Calculated properties

Q: What does PW91 give for Mo (+4.5% shear strain between [110] and [001])?
A: The N(E) within ~0.2 eV of EF is 0.619 states/eV per atom, the ⟨vF⟩ is 8.139 10⁵ m/s, the direction-averaged Drude plasma frequency is 8.931 eV and the direction-averaged resistivity scaling figure of merit (ρ0λ) is 5.729 10⁻¹⁶ Ω m².
As measured, Mo (Im-3m) has a product of resistivity and mean free path of 6.2 10⁻¹⁶ Ω m² (film, 295 K, by Fuchs' model, Fuchs-Sondheimer fit of resistivity against thickness). As measured, unstrained Mo (Im-3m) has a plasma energy of 7.5 eV.

Task: estimate the GGA-PBE result for nickeline (NiAs) [P63/mmc].
Answer: N(E) within ~0.2 eV of EF 0.599 states/eV per atom and ⟨vF⟩ 5.262 10⁵ m/s